crystal, symmetry, functional, remark, calculated band gap E_g [eV], experimental value
TmCuZn2O4, P-3m1, DFT-r2SCAN, 4f levels left out, 1.75, -
zircon-type ScVO4, I41/amd, DFT-HSE06, -, 4.17, "optical gap 3.49 eV (77 K, lowest band of the luminescence excitation spectrum)"
AgPb2Nb3O10, Imm2, DFT-r2SCAN, -, 1.63, -
P2Se3, P21/c, HSE06+D3, -, 2.23, -
CsAgUTeS2, Cmcm, DFT-HSE06, -, 1.43, -
Ba2CaB2N4, R-3m, DFT-HSE06, -, 3.30, -
half-Heusler TaFeSb, -, r2SCAN+rVV10, -, 1.08, band gap 0.53 eV (room-temperature FTIR reflectance)
InBH4, P42/nmc, DD-r2SCANH with spin-orbit coupling, -, 4.24, -
Ag2CdSnSe3S, Cm, r2SCAN+rVV10, -, 0.24, -
scheelite SrWO4, I41/a, r2SCAN+U, -, 5.03, -
SnGe2Si, I-42d, DFT-r2SCAN, -, 0.67, -
ScTi4N4, P-3m1, DFT-r2SCAN, -, 0.00, -
potassium indium selenide KInSe, Cmcm, DFT-HSE06, -, 0.58, -
silver aluminum sulfide AgAl5S8, Pmma, r2SCAN+rVV10, -, 1.89, -
InRh12Sb10Se13, P3, r2SCAN+rVV10, -, 0.00, -
Ac3GeTe2, I4/mmm, r2SCAN+rVV10, -, 0.00, -
Nb2CoOsSn2 intermetallic, I-42d, DFT-PBEsol, -, 0.00, -
thallium scandium oxide TlScO2, R-3m, r2SCAN+rVV10, -, 1.10, -
Ga4Sb3As, I-42m, DFT-HSE06, -, 0.88, "GaAs0.25Sb0.75 (alloy, F-43m): band gap 0.68 eV (polycrystal, 300 K, optical)"
ZnIn4As4Te, I-4, DFT-HSE06, -, 0.64, -
KCa4Fe2TiSbO11, P21, DFT-r2SCAN, -, 1.70, -
Fr3SbTe3, P213, r2SCAN+D4, -, 2.01, -
MgSi2C2, R-3m, DFT-HSE06, -, 0.87, -
TiMnIr2 intermetallic, Fm-3m, DFT-r2SCAN, -, 0.00, -
Li3Mn2SiTe6, C2, DFT-r2SCAN, -, 0.00, -
potassium scandium telluride KScTe2, P63/mmc, DFT-HSE06, -, 1.63, -
Hf4O7(CO3), P21, DFT-HSE06, -, 5.36, -
beryllium hafnium oxide Be3Hf2O7, P-421m, DFT-r2SCAN, -, 4.47, -
CsSbSe3, Immm, G0W0 with spin-orbit coupling, -, 1.68, -
lutetium gold tantalum oxide Lu3AuTa12O36, Pm, r2SCANh, -, 2.81, -
Cd7(BF4)2S6, P-4, DFT-HSE06, -, 2.44, -
BaSrAlTaO6, P63/mmc, DFT-r2SCAN, -, 2.91, -